{"compound": "D024 ZrPd3", "space_group": "P63/mmc", "experimental value": "volume = 15.74 Å³/atom (diffraction)", "method": "B3LYP", "volume [Å³ per atom]": 17}